Computed values

crystal	symmetry	functional	remark	result	experimental value
monoclinic Tl2BiInS4 (thallium bismuth indium sulfide)	P2/m	r2SCAN	-	ε∞ 10.68; lowest optical phonon frequency 27 1/cm; maximum phonon frequency ω_max at Γ (with NAC) 267 1/cm; maximum principal refractive index n_max 3.37; mean Born effective charge Z* of indium 4.08 e	-
LiCuIn2S4	I-4	r2SCAN	-	isochoric thermal pressure coefficient γV at 300 K from r²SCAN 1.46 MPa/K; lowest axial thermal expansion coefficient α_min at 300 K from r²SCAN 6.8 ppm/°C	-
orthorhombic BaNiGe (barium nickel germanide)	Pnma	r2SCAN	-	magnetic moment 0.00 μB/atom	-
RbCd(NO2)3	R3	HSE06	-	magnetic moment 0.00 μB/atom	-
KNO2F(NO3)	Amm2	r2SCAN	-	density 2.00 g/cc; decomposition energy (negative if stable) 15 meV per atom; cohesive energy per atom 3.59 eV per atom	-
orthorhombic Hg2CdBr6 (mercury cadmium bromide)	C222	r²SCAN+rVV10	-	enthalpy of formation -0.65 eV per atom	-
tetragonal Li-Mg-Ag compound LiMgAg	I4mm	PBEsol	-	volume 17.1 Å3/atom	-
Hf2WRe2Os	P4/mmm	r2SCAN	-	magnetic moment 0.00 μB/atom	-
In2Se2S	I41md	r2SCAN	-	density 4.09 g/cc; decomposition energy (negative if stable) 53 meV per atom; cohesive energy per atom 3.23 eV per atom	-
M'-TaErO4	-	r2SCAN	-	ε∞ 4.33; frequency of the lowest-lying optic mode at the zone centre 104 1/cm; maximum phonon frequency ω_max at Γ (with NAC) 828 1/cm; mean polar phonon frequency 205 1/cm	-
cubic TaRb2SbO6	Fm-3m	r2SCAN	-	volume 13.0 Å3/atom	-
orthorhombic K2Sn2BiAs (potassium tin bismuth arsenide)	Pmn2_1	HSE06 with spin-orbit coupling	-	HSE06 Rashba coefficient αR at the CBM 2.01 eV Å; HSE06 single-axis weight of the spin polarisation at the bottom of the conduction band 76 %; HSE06 overall share of conduction-band-edge spins along a single axis 75 %; valley splitting at the valence band maximum (HSE06) 0.000 meV; HSE06+SOC band gap indirectness (E_dir − Eg) 0.02 eV	-
Mg2IrH6	Fm-3m	PBEsol with the coupling to phonons	-	linear specific heat coefficient 22.96 mJ/(mol K²)	-
tetragonal CaGeTe2	P4/mmm	r²SCAN+rVV10	-	density 5.20 g/cc; cohesive energy per atom 3.74 eV per atom	-
monoclinic KMo3O9 (potassium molybdenum oxide)	C2/m	r²SCAN+rVV10	-	enthalpy of formation -2.07 eV per atom	-
PaPtCd	P-62m	r2SCAN	-	Fermi velocity vF 2.48 10⁵ m/s	-
petedunnite (ZnCaSi2O6)	C2/c	r²SCAN+rVV10	-	volume 11.0 Å3/atom	volume = 11.10 Å³/atom (298 K, diffraction)
rock-salt TiN	-	PBEsol	-	magnetic moment 0.00 μB/atom	-
InBrF2	C2/m	optB86b-vdW	-	volume 21.0 Å3/atom	-
trigonal K-Sr-Ir compound K2SrIr	P-3m1	r2SCAN	-	volume 50.6 Å3/atom	-
BaSrBiSb2	Imm2	anisotropic Eliashberg theory in PBEsol	-	superconducting transition temperature from anisotropic Eliashberg theory 5.5 K	-
hexagonal LaNiGe (lanthanum nickel germanide)	P-6m2	r2SCAN	-	enthalpy of formation -0.74 eV per atom	-
cubic Na-Pd-Cd compound NaPdCd2	Fm-3m	r2SCAN	-	flat-surface absorptance averaged over the solar spectrum 20 %; −ε1/ε2 at 633 nm 1.52; R at 633 nm 76 %; visible light transmission (VLT) at 10 nm film thickness 40 %; 633 nm reflectivity contrast between light polarizations 0 points; plasma frequency anisotropy ωp,mid/ωp,max along the principal axes 1	-
orthorhombic SnBrF	Pnma	r2SCAN	-	ε∞ (r2SCAN) 4.36	-
PbTi4Cl4	P-3m1	r²SCAN, from the optical spectrum	-	Drude plasma energy ħω_p 3.40 eV	-
tetragonal AlLiGeSe4	I-4	r²SCAN+rVV10	-	density 4.16 g/cc; decomposition energy (negative if stable) 43 meV per atom; cohesive energy per atom 3.69 eV per atom	-
tetragonal Ca-Hg-Zn compound Ca2HgZn2	I4/mmm	r2SCAN	-	density 5.47 g/cc; decomposition energy (negative if stable) 210 meV per atom; cohesive energy per atom 1.74 eV per atom; density of states at the Fermi level 0.59 per eV per atom	-
NbCoB	Pnma	r2SCAN	the magnetic order is undecided	magnetic moment 0.12 μB/atom	-
rhombohedral Hg2PbSeS2	R3m	HSE06+D3	-	computed band-gap energy 1.16 eV	-
orthorhombic Y-Pa-Pt compound YPaPt4	Amm2	r2SCAN	-	magnetic moment 0.00 μB/atom	-
LiTi3O4	Pm-3m	r2SCAN	-	current spin polarisation (positive for majority spin) 5 %; min. plasma freq. over all directions 5.35 eV; max. eigenvalue of the ωp tensor 5.35 eV; bulk resistivity times mean free path, ρ0λ 8.2 10⁻¹⁶ Ω m²; best-axis resistivity scaling figure of merit ρ0 × λ 8.2 10⁻¹⁶ Ω m²; worst-axis ρλ product 8.2 10⁻¹⁶ Ω m²	-
orthorhombic SrCO3	Ama2	r2SCAN	-	enthalpy of formation -2.39 eV per atom	SrCO3 (Pnma): formation enthalpy = -1220.1 kJ/mol (298 K)